Computed values

With r²SCAN, we obtain for wurtz-stannite Ag2CdSiS4 a lattice parameter a of 7.651 Å, a unit cell dimension b of 7.035 Å, a lattice constant c of 6.607 Å, a density ρ of 4.524 g cm⁻³, an average nearest-neighbor distance of 2.279 Å and a mean nearest-neighbour (NN) distance of silicon for a coordination number of 4 of 2.135 Å. As measured, Ag2CdSiS4 (Pmn21) has a = 7.957 Å (single crystal, 294 K, single-crystal X-ray diffraction, on the paper's own axes).

With r²SCAN, we obtain for Ni substituting for Pt (site 1 of 3) in V2RhPt5 in Pbam (1 in 20) (remark: doubtful) a lattice parameter a of 5.476 Å, a unit cell dimension b of 10.97 Å, a lattice constant c of 3.849 Å, a mean distance between the dopant and its 12 nearest neighbours of 2.695 Å and a change in cell volume per atom of -0.859 %.